MoO(PO4) (Cc): theory against experiment

Volume
- calculated, r2SCAN+U: 12.39 Å³/atom
- lab: 12.23 Å³/atom (300 K, diffraction)